9M-BaIrO3: calculated and measured properties

Net moment. Measurements give 0.006 μB/atom (a weak ferromagnet's, saturated only at 20 T, at 5 K). Calculations give 0 μB/atom with r2SCAN.